[DFT (PBE)] TiW2B6 (R-3m): DOS within ~0.4 eV of EF = 0.397 states/eV per atom
[rev-vdW-DF2] Cd4Hg2SeSTe4 (C2): calculated E_gap = 0.00 eV
[GW (G0W0@PBEsol)] ScGa2AlO6 (R3): calculated E_gap = 5.58 eV
[PET-OMat-S (machine-learned potential)] WC-type TaC, (11-20) surface plane, 6.0 Å slab: surface energy σ = 2.32 J/m^2; vs lab value: TaC (phase not stated): mean surface energy 1.29 J/m² (1373 K)
[r2SCAN meta-GGA] GaAlNAs (P2221): modulus of rigidity (Hill average) = 60.77 GPa, VRH Young's modulus = 154.4 GPa, polycrystalline Poisson's ratio ν (Hill average) = 0.271, estimated Vickers hardness (empirical correlation) = 9.176 GPa, aggregate compressional wave velocity VP = 6.344 km s⁻¹, transverse elastic wave velocity in the polycrystal = 3.558 km s⁻¹
[DFT (PBE)] TaMn (Cmmm), (100) surface plane, 9.6 Å slab: surface energy σ = 2.28 J/m^2
[SCAN] CuPt-ordered GaP0.5As0.5, neutral P vacancy defect (Vac(P)), 28-atom simulation cell, with respect to the elemental phases (remark: doubtful: it includes the strain energy of another functional's geometry): formation enthalpy = 3.81 eV
[HSE06 hybrid DFT] In3PAs2 (Imm2), (100) surface plane, 4.3 Å slab: calculated E_gap = 2.27 eV; vs lab value: bulk In3PAs2 (alloy, F-43m): band gap 0.7 eV (0 K, transmission edge and photoluminescence)
[DFT (PBE)] TiNbRu2 (P4/mmm), (110) surface plane, 4.3 Å slab: work function = 4.41 eV
[DFT (PBE)] NaScO2 (R-3m), Cd substituting for Na, under +4.5% of biaxial strain in the (0001) plane, 1 in 7 (remark: doubtful): cell spin magnetic moment = 0.479 μ_B, largest local magnetic moment (spin contribution) = 0.142 μ_B
[PBE+D2] B27 TiSi, (001) surface plane, 7.5 Å slab: calculated E_gap = 0.00 eV; vs lab value: bulk TiSi (Pnma): band gap 0 eV (metallic, no gap)
[PW91] NbPbS2 (P6_3/mmc), Te at the S position (Te(S)), substitution level 1/16: DOS within ~0.4 eV of EF = 0.342 states/eV per atom
[DFT (PBEsol)] Ba2SnTiO6 (Fm-3m), In at the Ti position (In(Ti)), substitution level 1/4 (remark: doubtful): calculated largest energy gap near the Fermi level = 2.585 eV
[DFT-LDA] Ge2BiSbTe5 (Cm), (010) surface plane, 12.1 Å slab: ionization potential = 4.87 eV
[DFT (PBEsol)] Ni6SiSe2 (I4mm), (100) surface plane, 5.3 Å slab: surface energy σ = 1.54 J/m^2
[r2SCAN meta-GGA] ScTlS2 (P63/mmc), (11-20) surface, 3.8 Å film: CBM depth below vacuum = 3.07 eV